DFT results

- Ti6NiCu [I4/mmm]: r²SCAN Ti–Cu nearest-neighbor distance 2.64 Å, Ti–Ni nearest-neighbor distance 2.64 Å, d_NN(Ti–Ti) 2.85 Å
- CaCuAgSi2 [I-4m2]: r²SCAN single-crystal elastic constant C11 161 GPa, single-crystal elastic constant C12 38.4 GPa, single-crystal elastic constant C13 65.0 GPa, single-crystal elastic constant C33 176 GPa, single-crystal elastic constant C44 55.3 GPa, single-crystal elastic constant C66 38.8 GPa
- La₃MgZn [#63]: r²SCAN single-crystal elastic constant C11 69.8 GPa, single-crystal elastic constant C12 24.8 GPa, single-crystal elastic constant C13 10.0 GPa, single-crystal elastic constant C22 47.6 GPa, single-crystal elastic constant C23 24.4 GPa, single-crystal elastic constant C33 68.0 GPa
- Cs4Cu6S5 [P31m]: r2SCAN+rVV10 shifted to the HSE06 gap ordinary refractive index at 589 nm 2.21, RI at 589 nm (along c) 2.02
- Pd₂O₃ [#65]: r²SCAN resistivity × MFP, worst axis 60.6 ×10⁻¹⁶ Ω m², spin polarization P of the electric current 9 %
- LaCuTeS [#166]: r2SCAN+rVV10 ∂E_g/∂p 2.3 meV/GPa, theoretical volume deformation potential of the band gap a_V -0.15 eV, theoretical derivative of the smallest direct gap with respect to ln V -0.22 eV, B 63.0 GPa
- Y2Cr4Ga3C3 [C2/c]: r²SCAN magnetic moment 0.00 μB/atom
- HfTaNb₄ [#12]: r²SCAN ε_1 at 633 nm -5.8, imaginary part of the dielectric function at 633 nm 13
- BaEu₂NiO₅ [#71]: r2SCAN+U volume per atom 14.2 Å³ per atom; vs experiment: volume 14.24 Å³/atom (diffraction)
- In₄Br₇ [#166]: r2SCAN+rVV10 volume per atom 34.2 Å³ per atom; vs experiment: volume 35.09 Å³/atom (diffraction)
- BaMgNiH₄ [#198]: r2SCAN + spin-orbit coupling valence-band spin-splitting energy 13 meV, CB spin splitting 9 meV, conduction band spin splitting parameter α_c 0.17 eV Å
- LaSmCr₂O₈ [#119]: r2SCAN+U electron effective mass in the ab plane 36 m₀, m_e* along c 1.5 m₀
- Y₅Pd₂Sb [#140]: r²SCAN volume per atom 25.7 Å³ per atom
- Cs₃Ho₂Br₉ [#167]: r2SCAN+rVV10 shifted to the HSE06 gap ordinary refractive index at 589 nm 1.85, RI at 589 nm (along c) 1.83
- spinel NiFe₂S₄: r²SCAN electric field gradient V_zz at S -0.96 ×10²¹ V/m², quadrupole asymmetry parameter for sulfur 0.27, absolute value of eQV_zz/h at the sulfur nucleus 1.60 MHz, position of the highest-frequency peak in the sulfur NQR spectrum 0.811 MHz
- Sr₂MnNpO₆ [#14]: HSE06 theoretical bandgap energy 2.27 eV